rutile VO2
functional: DFT-PBE
cell volume per atom: 10.0 Å^3/atom
expt.: volume 9.77 Å³/atom (diffraction)

AlSbO4 in P3121, -1.5% biaxial strain in the (0001) plane
functional: DFT-PBE
strain-induced change in total energy: 1.168 meV atom⁻¹
mean in-plane stress σ∥ (positive = tensile): -0.671 GPa